First-principles data

Rb₅PI₂ (space group P4/mmm), external pressure of 2 GPa; PBE0@PBE; calculated direct band gap 2.527 eV
SnGeC₈ (space group R3m); GFN1-xTB (tight binding); volume per atom 8.4 A^3/atom
Ga3PAs2 (space group Imm2); PBEsol+D3(BJ); formation enthalpy -0.31 eV atom⁻¹
HfSSe, sheet, +2% biaxial strain in its plane; PET-MAD-S 1.6 (machine-learned potential); elastic strain energy 8.152 meV/atom; mean in-plane 2D stress (positive = tensile) 1.569 N/m
stannite Cu₂MnSnS₄ (space group I4̄2m), -1.5% (100) biaxial strain; WC; magnetic moment 0.61 μ_B/atom; vs experimental value: unstrained Cu2MnSnS4 (I-42m): saturation moment per atom 0.5875 μB (in a saturating field, 1.4 K, vibrating-sample magnetometry)
TaNbC₂ (space group R3̄m); PBEsol; volume per atom 11.0 A^3/atom
MgLa₆Si (space group P4/mmm); PBEsol; formation enthalpy -0.17 eV atom⁻¹
marcasite-type FeP₂, +4.5% (001) biaxial strain; LDA; volume per atom 13.0 A^3/atom
Al4AsP3 (space group P-43m); GW (G₀W₀@PBE); calculated band gap 1.96 eV
Al₂AsP (space group P4̄m2); HSE06@PBE; calculated direct band gap 2.141 eV
CdZnSSe (space group P3m1), -1.5% biaxial strain in the (11-20) plane; MACE-MPA-0 (machine-learned potential); volume per atom 24.6 A^3/atom
WMo₃S₈ (space group Pmm2), +0.8% (001) biaxial strain; PBE+D3(BJ); unit-cell parameter a 3.175 Å; cell parameter along the b axis 12.18 Å; cell length c 5.444 Å; density ρ 5.742 g/cm^3; average nearest-neighbor distance ⟨dNN⟩ 2.399 Å; shortest Mo–X distance (X in the first shell) 2.397 Å
Zr₄Nb₂C₃N₃ (space group P3̄m1), P3̄m1 atomic arrangement with 33% mixed pairs; WC; D(E) averaged from about 0.4 eV below to about 0.4 eV above EF 0.293 states/eV per atom
Ag₂Cu₃AuSn₂ (space group Pm), +0.5% (001) biaxial strain; PBE; volume per atom 17.1 A^3/atom
TiTaN2 (space group P3m1), +1.6% biaxial strain in the (0001) plane; PBEsol; volume per atom 12.5 A^3/atom
In2AsSb (space group P3m1); r2SCAN; unit-cell parameter a 4.481 Å; cell length c 21.97 Å; density ρ 5.560 g/cm^3; average nearest-neighbor distance ⟨dNN⟩ 2.705 Å
ZrTe (space group Fm3̄m); PBEsol; density ρ 7.506 g/cm^3; average nearest-neighbor distance ⟨dNN⟩ 2.893 Å; unit-cell parameter a 5.785 Å; shortest interatomic distance involving Zr 2.893 Å
InTiF₄ (space group P4̄3m); PBEsol; volume per atom 22.0 A^3/atom
NaBiRu₂O₆ (space group P4/mmm); MACE-MPA-0 (machine-learned potential); volume per atom 12.4 A^3/atom
β-V₂N, uniaxial [112̄0] strain of -0.5%; PBEsol; unit-cell parameter a 4.864 Å; cell length c 4.517 Å; density ρ 6.258 g/cm^3; average nearest-neighbor distance ⟨dNN⟩ 1.974 Å; shortest N–X distance (X in the first shell) 1.972 Å; longest center-to-vertex distance in the N coordination polyhedron 1.979 Å; vs experimental value: unstrained V2N (P-31m): density 5.99 g/cm³; unstrained V2N (β, P-31m): a = 4.917, c = 4.568 Å
Y₂V₂Rh₃Al₇ (space group Cmcm); PBE; magnetic moment 0.19 μ_B/atom
Mg₂Zn₃O₅ (space group Imm2), -0.5% (001) biaxial strain; r2SCAN; electron effective mass 0.28 m₀
YbPd₂Pb₂ (space group I4/mmm), external pressure of 4.5 GPa; RPBE; D(E) averaged from about 0.2 eV below to about 0.2 eV above EF 0.858 states/eV per atom
Heusler Co₂MnSi (space group Fm3̄m); WC; D(E) averaged from about 0.2 eV below to about 0.2 eV above EF 0.302 states/eV per atom; average band velocity magnitude at EF 5.137 10⁵ m/s; spin polarisation near the Fermi level 98.46 %; largest atomic spin magnetic moment 2.841 Bohr magnetons; vs experimental value: ordered moment 3.6 μB (L21, for Mn)
Pd4Co2Si3 (space group Amm2), spins ferromagnetic; PBEsol; magnetic moment 0.08 μ_B/atom
Sr2MnFeO6 (space group P4/mmm), +0.75% shear strain between [110] and [001]; r2SCAN+rVV10; D(E) averaged from about 0.2 eV below to about 0.2 eV above EF 0.090 states/eV per atom; spin polarisation near the Fermi level 64.42 %; largest atomic spin magnetic moment 3.278 Bohr magnetons
NbNF (space group Cmmm); MACE-MPA-0 (machine-learned potential); Voigt–Reuss–Hill shear modulus 57.45 GPa; Hill-averaged Young's modulus 149.6 GPa
Ge₂SSe (space group P2₁/c); optB88-vdW; compression modulus 33 GPa
SrPbTi2O6 (space group Fm-3m), -1.5% uniaxial strain along [111]; PBE; elastic strain energy 2.413 meV/atom; uniaxial stress (tension positive) -3.957 GPa
Pb2HfNbO6 (space group P4/mmm); PBEsol; DOS at EF 0.412 states/eV per atom
CoCu₂Pd₃In₆ (space group P2/m); PBE; magnetic moment 0.04 μ_B/atom
Co2PtPd (space group Cmmm); PET-OMat-S (machine-learned potential) (remark: without LO-TO splitting); maximum zone-center phonon frequency (no LO-TO splitting) 241 cm^-1